DFT results

Q: What does PET-OMAD-S (machine-learned potential) give for lithium cesium chromate (space group F-43m)?
A: The average volume per atom is 19.0 Å^3/atom.

Task: estimate the PBE result for Al5AsP2Sb2 (space group P1).
Answer: average volume per atom 24.7 Å^3/atom

Q: What does PBEsol give for Bi4Se4I3Br (space group Pm)?
A: The average volume per atom is 31.4 Å^3/atom.

Task: estimate the LDA result for NbWTe4 (space group Cm).
Answer: average volume per atom 24.8 Å^3/atom

Task: estimate the PET-OMAD-S (machine-learned potential) result for HgSb4 (space group P21/c).
Answer: average volume per atom 30.8 Å^3/atom

Task: estimate the MACE-MPA-0 (machine-learned potential) result for silicon(IV) oxide (space group Pna21).
Answer: average volume per atom 15.7 Å^3/atom
Experimentally, SiO2 (P3221) has a volume of 12.56 Å³/atom (diffraction).

Q: What does PBEsol give for HfTi3 (space group P63/mmc)?
A: The average volume per atom is 18.0 Å^3/atom.

Task: estimate the PBE result for Ta3Nb3C4P2 (space group R32).
Answer: average volume per atom 15.3 Å^3/atom

Task: estimate the SevenNet-0 (machine-learned potential) result for InGaAsN (space group Pmm2).
Answer: average volume per atom 19.7 Å^3/atom

Q: What does MACE-MPA-0+D3(BJ) (machine-learned potential) give for Sc3GaO6 (space group R3)?
A: The average volume per atom is 12.0 Å^3/atom.

Q: What does PET-OMAD-S (machine-learned potential) give for Sn2Si3Ge (space group Cm)?
A: The average volume per atom is 24.7 Å^3/atom.

Task: estimate the PBEsol result for GeSi3 (space group Fmm2).
Answer: average volume per atom 21.9 Å^3/atom